First-principles data

Compound	Symmetry	Case	Method	Remark	Result	measured
monoclinic SnSc2Rb2Se5	P2_1/m	gap: HSE06, wavelength: 589, thickness: 500	r2SCAN+rVV10 with independent particles and HSE06's gap	-	ε_∞ (IPA) 6.69	-
hexagonal AlKSiO4	P6_3	-	DFT-r2SCAN	-	magnetization M 0.0 Bohr magnetons per atom	-
trigonal AgYTe2	P3m1	-	r2SCAN+rVV10	-	theoretical density 5.99 g/cc; decomposition energy ΔE_d (compound minus competing phases) 31 meV atom⁻¹; E_coh per atom 4.18 eV per atom	density = 6.6 g/cm³ (trigonal, CuScS2 type, X-ray)
TiGaGe	I41/amd	no spin	DFT-r2SCAN	-	theoretical density 6.68 g/cc; E_coh per atom 4.25 eV per atom; DOS at the Fermi level 0.54 per eV per atom	-
TaVF7	Cmcm	-	r2SCAN+U	-	formation enthalpy -3.3 eV per atom	-
Nb2GeC MAX phase	P63/mmc	-	DFT-r2SCAN	-	volume 14 Å³/atom	-
PbHfO3	R3c	-	DFT-PBE	-	volume 15 Å³/atom	PbHfO3 (Pbam): volume = 14.12 Å³/atom (diffraction)
cubic Ti5O8	F-43m	-	DFT-r2SCAN	the magnetic order is undecided	magnetization M 0.2 Bohr magnetons per atom	-
AsH3	P213	-	r2SCAN+D4	-	calculated direct gap E_g^dir 4.63 eV	-
Mn3Rh4Bi	R-3m	-	r2SCAN+rVV10	-	formation enthalpy -0.4 eV per atom	-
orthorhombic AcCe3Te2F8	Pmc2_1	-	r2SCAN+U	-	B_0 90 GPa	-
tetragonal TiNi5O2F10	P-42_1m	-	a test of r2SCAN+U's magnetic order (no splitting calculated)	-	average altermagnetic splitting ⟨ΔE⟩ from HSE06 0.000 eV	-
rock-salt MgSe	Fm-3m	-	diffusion Monte Carlo on cohesion (with LDA's fixed nodes, against r2SCAN)	-	cohesive energy correction ΔE_coh from diffusion quantum Monte Carlo -0.02 eV per atom	-
orthorhombic Ir3Rh2Ru2Re	Cmmm	-	DFT-PBE	-	theoretical density 17.10 g/cc; decomposition energy ΔE_d (compound minus competing phases) 32 meV atom⁻¹; E_coh per atom 6.90 eV per atom; DOS at the Fermi level 1.00 per eV per atom	-
cubic Mn3PN4	P-43m	-	DFT-r2SCAN	-	largest site-resolved magnetic moment 3.52 μ_B; saturation magnetization 0.54 T; magnitude of the spin polarisation of the Fermi-level density of states 100 %; energy change from FM to the most stable non-FM ordering -380.6 meV per magnetic atom	-
NaInSn2	P212121	-	DFT-HSE06	-	calculated band gap E_g 0.4 eV	-
trigonal BaMgS2O8	P-3	-	DFT-r2SCAN	-	formation enthalpy -2.3 eV per atom	-
monoclinic Ba2S2O7	P2_1/m	-	r2SCANh	-	calculated direct gap E_g^dir 6.32 eV; theoretical density 4.42 g/cc; decomposition energy ΔE_d (compound minus competing phases) 52 meV atom⁻¹	-
hexagonal MgK2SbI	P6_3/mmc	-	optB86b-vdW	-	formation enthalpy -0.9 eV per atom	-
orthorhombic FeMnK2F6	Immm	start: r²SCAN	G0W0 from r2SCAN	-	r2SCAN+G0W0 band gap 4.34 eV; minimum spin-conserving direct band gap (r2SCAN+G0W0) 4.37 eV; CBM spin splitting (G0W0, r²SCAN starting point) 0.07 eV; quasiparticle spin splitting of the VB edge in r²SCAN-based G_0W_0 2.29 eV	-
orthorhombic Ta2N	Pbcn	NSP calculation	DFT-r2SCAN	-	formation enthalpy -1.0 eV per atom	Ta2N (hexagonal): formation enthalpy = -64.7 kcal/mol, or -0.935 eV/atom (298 K)
tetragonal GdCs5S4	I-4	-	DFT-PBE	-	formation enthalpy -1.3 eV per atom	-
hexagonal ZnPtBa	P6_3/mmc	-	the RPA on formation and cohesion (on PBEsol's orbitals)	-	formation energy in the random phase approximation -0.67 eV per atom	-
tetragonal Co2KS2	I4/mmm	-	DFT-r2SCAN	-	lowest zone-center optical phonon frequency 103 cm^-1; ω_max(Γ) without LO-TO splitting 324 cm^-1	-